Computed values

TiS₂, sheet by r2SCAN -> N(E) within ~0.4 eV of EF 0.140 states/eV per atom
SrMg₉Pd₃ (No. 2), neutral point defect Vac_Mg (next to 7 Mg and 3 Pd), calculated in a cell of 26 atoms by vdW-DF-cx -> N(E) within ~0.4 eV of EF 0.450 states/eV per atom
Ge₇Si₄C₃ (No. 8) by HSE06 -> N(E) within ~0.4 eV of EF 0.043 states/eV per atom
Mo5CuAl2 (P-4m2), neutral Al-on-Mo antisite (next to 4 Al, 2 Cu and 8 Mo), 32-atom cell by r2SCAN -> N(E) within ~0.4 eV of EF 0.566 states/eV per atom
AuCuAl (No. 40) by LDA (remark: doubtful) -> N(E) within ~0.4 eV of EF 0.247 states/eV per atom
Ta₂TiNb₁₂ (No. 87) by HSE06 -> N(E) within ~0.4 eV of EF 1.155 states/eV per atom, formation energy referenced to the I4/m phases of TiNb₄ and TaNb₄ 0.171 meV atom⁻¹
V15Ru (Pm-3m), Fe substituting for V (site 4 of 4), 1 in 30 by HSE06 -> N(E) within ~0.4 eV of EF 1.039 states/eV per atom
Cu₅Al₁₁ (No. 99), point defect Pt_Cu (site 2 of 5), with 10% platinum by HSE06 -> N(E) within ~0.4 eV of EF 0.290 states/eV per atom
Ba₂CoZnN (No. 123), point defect Fe_Zn, sublattice concentration 1/6 by r2SCAN (remark: doubtful) -> N(E) within ~0.4 eV of EF 0.589 states/eV per atom, DOS spin polarization near EF -14.74 %, net spin magnetization integrated over the cell 4.096 μ_B, largest local magnetic moment (spin contribution) 2.953 μ_B
La₄Rh₃ (No. 220), neutral point defect Laᵢ, calculated in a cell of 28 atoms by vdW-DF3-opt2 (remark: doubtful: the average over energy may be far from the value at the Fermi level itself, and can even change the other way) -> N(E) within ~0.4 eV of EF 0.746 states/eV per atom
WIrNi₄ (No. 216) by r2SCAN -> N(E) within ~0.4 eV of EF 1.002 states/eV per atom
BaIrGa₂ (No. 194), neutral point defect Irᵢ, calculated in a cell of 32 atoms by PBEsol -> N(E) within ~0.4 eV of EF 0.595 states/eV per atom
B2 FeAl by MGGAC -> N(E) within ~0.4 eV of EF 1.194 states/eV per atom, DOS spin polarization near EF -66.36 %, largest local magnetic moment (spin contribution) 2.037 μ_B [experiment: ordered moment 0 μB (for Fe)]
φ-AgIn₂, point defect Ta_In, sublattice concentration 1/16 by r2SCAN -> N(E) within ~0.4 eV of EF 0.435 states/eV per atom
LiIrSn₄ (No. 69), point defect Cu_Li, sublattice concentration 1/4 by r2SCAN -> N(E) within ~0.4 eV of EF 0.212 states/eV per atom
Ti₃In (No. 225) by LDA -> N(E) within ~0.4 eV of EF 1.610 states/eV per atom, DOS spin polarization near EF -6.27 %, largest local magnetic moment (spin contribution) 0.858 μ_B
TiPtCo₂ (No. 11) by r2SCAN -> N(E) within ~0.4 eV of EF 0.706 states/eV per atom, DOS spin polarization near EF -37.47 %, largest local magnetic moment (spin contribution) 1.761 μ_B
Ru3Rh4Co7 (P3m1), Mn substituting for Co (site 1 of 7), 4.76% Mn by r2SCAN -> N(E) within ~0.4 eV of EF 1.023 states/eV per atom, DOS spin polarization near EF -20.08 %, net spin magnetization integrated over the cell 40.22 μ_B, largest local magnetic moment (spin contribution) 3.378 μ_B
NbCrGaC (No. 186), point defect B_C, sublattice concentration 1/8 by r2SCAN -> N(E) within ~0.4 eV of EF 0.611 states/eV per atom
D022 VAl3 (I4/mmm), Y substituting for V, 1 in 9 by r2SCAN+SOC -> N(E) within ~0.4 eV of EF 0.287 states/eV per atom
Hf2ZrTi3In2 (Fmmm) by r2SCAN -> N(E) within ~0.4 eV of EF 1.055 states/eV per atom, formation energy referenced to the P4/mmm phases of HfTi₂In and HfZr₂In 16.38 meV atom⁻¹
Rh₃Pt (No. 194) by vdW-DF3-opt1 -> N(E) within ~0.4 eV of EF 1.806 states/eV per atom
TiCo₂Al₃ (No. 123) by HSE06 -> N(E) within ~0.4 eV of EF 0.343 states/eV per atom
UNi₄Sn (No. 216) by PBEsol -> N(E) within ~0.4 eV of EF 1.471 states/eV per atom, DOS spin polarization near EF 44.46 %, largest local magnetic moment (spin contribution) 1.018 μ_B